Computed values

SrCa3Po4 (Pm-3m), +1% biaxial strain in the (110) plane
functional: HSEsol
absorption edge at α = 10 μm⁻¹: 3.033 eV
power reflection coefficient at 589 nm: 22.80 %
index of refraction at 589 nm: 2.828
Im(ñ) at 589 nm: 0.000
index of refraction at 193 nm: 1.741
Im(ñ) at 193 nm: 2.420

tetragonal Ta-Nb-W-Co compound Ta2NbWCo8 (P-4m2, no. 115)
functional: r2SCAN
a-axis lattice constant: 4.694 Å
unit-cell parameter c: 6.645 Å
ρ: 12.59 g/cm³
average nearest-neighbor distance: 2.456 Å

Ba2WAlO6 (Fm-3m)
functional: r2SCAN
formation energy: -2.95 eV per atom

ScBN2 (P3m1)
functional: PBEsol+SOC
remark: doubtful
electron effective mass m*: 0.94 m_0

In2Al4PSb5 (Cm)
functional: r2SCAN
electron effective mass m*: 0.10 m_0

PrTiGe (P4/nmm), +2.4% biaxial strain in the (100) plane, other dimensions held
functional: SevenNet-l3i5 (machine-learned potential)
energy relative to the unstrained structure: 13.31 meV atom⁻¹
half-trace of the in-plane stress tensor (compression negative): 3.693 GPa

triclinic C2H18CdN2O12S2 (P-1, no. 2), biaxial ε_∥ = +1.6%, (001) plane
functional: rVV10
remark: doubtful: the cell isn't fully relaxed
harmonic mean of the directional hole effective masses: 4.443 m_0
energy relative to the unstrained structure: 0.989 meV atom⁻¹
half-trace of the in-plane stress tensor (compression negative): 1.109 GPa

rhombohedral Sn2GeTe6 (R-3, no. 148)
functional: vdW-DF-C09
formation energy: -0.13 eV per atom

tetragonal Nb-Mn-Ga compound NbMnGa (I4mm, no. 107), keeping the VMnGa lattice
functional: PBEsol
average nearest-neighbor distance: 2.463 Å
mean Nb-site bond distance (CN = 14): 2.702 Å

cubic Pb6SiS8 (F-43m, no. 216)
functional: MACE-MPA-0 (machine-learned potential)
volume per atom: 34.5 Å3/atom

Li2TeCl6 (P-31c)
functional: r2SCAN+D3(BJ)
relative energy taking the P-31m atomic ordering with 67% unlike-species pairs as zero: -0.559 meV atom⁻¹

trigonal FeBaSbO6 (P312, no. 149), ferromagnetic configuration
functional: WC
net magnetization: 0.33 Bohr magnetons per atom

monoclinic C22H8NiO6S12 (P2_1/c, no. 14)
functional: rev-vdW-DF2
computed minimum vertical band gap: 0.581 eV

tetragonal potassium gold selenide (KAuSe) (P4/nmm, no. 129)
functional: MACE-MPA-0 (machine-learned potential)
remark: without LO-TO splitting
maximum zone-center phonon frequency (no LO-TO splitting): 132 cm-1

HfPt2S2Se4 (P3m1)
functional: rev-vdW-DF2
remark: doubtful: the gap is so narrow that the bands may be crossed or inverted
computed band gap: 0.07 eV

C2HgN2Se2 (C2/m)
functional: r2SCAN+D4
electron effective mass m*: 0.71 m_0

hexagonal Cu-Al compound CuAl3 (P6_3/mmc, no. 194)
functional: PET-MAD-S 1.6 (machine-learned potential)
formation energy: 0.04 eV per atom

rhombohedral AuBa2S2Br (R-3m, no. 166)
functional: BEEF-vdW
computed minimum vertical band gap: 3.001 eV

monoclinic HgCd2ZnLa4Si4 (C2, no. 5), P = 4.5 GPa
functional: BLYP
DOS near E_F (about ±0.4 eV): 0.625 states/eV per atom

monoclinic zirconium hafnium aluminum nitride (Zr4HfAlN6) (C2/m, no. 12), biaxial ε_∥ = +1%, (001) plane
functional: PBEsol
volume per atom: 12.7 Å3/atom

monoclinic cesium gold copper telluride (Cs2AuCuTe2) (C2/m, no. 12)
functional: HSE06
ρ: 4.805 g/cm³
average nearest-neighbor distance: 2.977 Å
a-axis lattice constant: 16.73 Å
unit cell dimension b: 5.784 Å
unit-cell parameter c: 5.582 Å
conventional unit cell angle β: 90.34 degrees

monoclinic gold copper tin telluride (AuCuSnTe3) (P2_1/m, no. 11), keeping the AgCuSnTe3 lattice
functional: PBEsol
DOS near E_F (about ±0.4 eV): 0.461 states/eV per atom

GaInO3 (Cmcm)
functional: PBEsol
ρ: 7.495 g/cm³
average nearest-neighbor distance: 2.029 Å
a-axis lattice constant: 2.985 Å
unit cell dimension b: 9.748 Å
unit-cell parameter c: 7.083 Å
mean In-site bond distance (CN = 6): 2.271 Å

trigonal Cu3Ga3SeS5 (P31m, no. 157)
functional: PET-OMat-S (machine-learned potential)
volume per atom: 18.0 Å3/atom

Pb3Zn4S7 (Cm)
functional: r2SCAN
electron effective mass m*: 0.71 m_0

trigonal Zn2SSe (P3m1, no. 156)
functional: GW (G0W0@PBE)
computed band gap: 2.67 eV

L21 AlNi2V
functional: r2SCAN
a-axis lattice constant: 5.749 Å
ρ: 6.829 g/cm³
average nearest-neighbor distance: 2.489 Å
observed: a = 5.8 Å

Co2CuAl4 (R-3m)
functional: MACE-MPA-0 (machine-learned potential)
C44: 53.82 GPa
VRH Poisson's ratio: 0.294
longitudinal wave velocity of the polycrystalline aggregate: 6.670 km/s
polycrystalline shear wave velocity: 3.601 km/s
Θ_D (elastic): 507.6 K

trigonal hafnium manganese chromium oxide (HfMnCrO6) (P312, no. 149)
functional: HSE06
net magnetization: 0.56 Bohr magnetons per atom

cubic barium rhenium nickel oxide (Ba2ReNiO6) (Fm-3m, no. 225)
functional: PBEsol+SOC
net magnetization: 0.21 Bohr magnetons per atom
observed: saturation moment per atom = 0.1 μB

rhombohedral lead phosphide (PbP) (R-3m, no. 166)
functional: rev-vdW-DF2
DOS near E_F (about ±0.2 eV): 0.351 states/eV per atom
⟨v_F⟩: 6.115 10⁵ m/s

tetragonal strontium ruthenium selenide (Sr3Ru2Se7) (I4/mmm, no. 139)
functional: PBEsol
DOS near E_F (about ±0.4 eV): 0.708 states/eV per atom